Computed values

Compound; Symmetry; System; experiment; Functional; Remark; Result
ordered Hf0.5Zr0.5N; P4/mmm; fixed HfTiN2 cell; -; MACE-MPA-0 (machine-learned potential); -; K0 441 GPa
WSe2 (tungsten diselenide); -; isolated sheet; -; PET-OMat-S (machine-learned potential); -; in-plane ⟨Y2D⟩ 105.5 N/m
Si2GeO6; C2; ε_biax = +1.6% in the (010) plane; -; GW (G₀W₀@PBE); -; calculated E_gap 7.6 eV
Co3Cu4Al5; Cmm2; -; -; PET-OMat-S (machine-learned potential); -; cell volume per atom 13 A^3/atom
NiO; Cmce; on the lattice of SnO; -; DFT (LDA); -; magnetization M 1.0 μB per atom
Ag2O3 (silver(III) oxide); Fdd2; -; volume 12.36 Å³/atom (diffraction); DFT-PBE; -; cell volume per atom 13 A^3/atom
TaPt3; Pmmn; -; -; DFT-r2SCAN; -; density of electronic states g(E) within roughly 0.2 eV on either side of the Fermi level 0.510 states/eV per atom
Sr2ZrTiO6; P4/mmm; -; -; HSEsol; -; calculated lowest direct band-gap energy E_dir 3.564 eV
AlB2-type titanium diboride; P6/mmm; -; -; rev-vdW-DF2; -; density of electronic states g(E) within roughly 0.2 eV on either side of the Fermi level 0.136 states/eV per atom
S; Pmma; -; -; DFT-PBE; doubtful; mean magnitude of the group velocity on the Fermi surface 8.571 10⁵ m/s
ordered AlAs0.4Sb0.6; I-4m2; -; -; PBE+D3(BJ); -; K0 60 GPa
Ga2InN2Sb; P3m1; -; -; rev-vdW-DF2; -; formation energy from the elements 0.0 eV atom⁻¹
alpha-cristobalite SiO2; P43212; +6.75% shear strain between [001] and [100]; unstrained SiO2 (P42/mnm): optical gap 8.75 eV (single crystal, 290 K, optical absorption threshold); DFT (LDA); -; calculated lowest direct band-gap energy E_dir 5.401 eV
HfTiW2Mo2; Imm2; -; -; DFT-r2SCAN; -; cell volume per atom 18 A^3/atom
Hg3P2; Pn-3m; -; -; PET-MAD-S 1.6 (machine-learned potential); -; cell volume per atom 25 A^3/atom
NbMoSe4; Cm; -; -; rev-vdW-DF2; -; cell volume per atom 22 A^3/atom
SbB7P8; Imm2; -; -; PBE+D3(BJ); -; density of electronic states g(E) within roughly 0.4 eV on either side of the Fermi level 0.222 states/eV per atom
ordered MnP0.5As0.5; P-6m2; -; -; DFT-PBEsol; -; cell volume per atom 14 A^3/atom
Bi2S3 (bismuth(III) sulfide); -; isolated sheet, strained +1.2% along both in-plane axes; -; DFT-PBE; -; "strain-induced change in total energy 2.103 meV atom⁻¹; average in-plane stress (tensile positive) 1.090 N/m"
ZrTiPd2Sn2; P-4m2; under 2 GPa pressure; -; DFT-PBEsol; -; relative volume change -1.425 %
BaHgTe2; R-3m; -; -; DFT-PBEsol; doubtful: the gap is so narrow that the bands may be inverted; orientationally averaged effective hole mass (harmonic average) 0.105 m₀
InScAl2O6; P21/c; ε_biax = -1% in the (001) plane; -; DFT-PBE; -; cell volume per atom 11 A^3/atom
ordered AlSe0.75S0.25; P3m1; ε_biax = -1.5% in the (0001) plane; -; GW (G₀W₀@PBE); -; calculated E_gap 2.2 eV
ScInO3; R-3c; -; -; DFT-r2SCAN; -; formation energy from the elements -2.7 eV atom⁻¹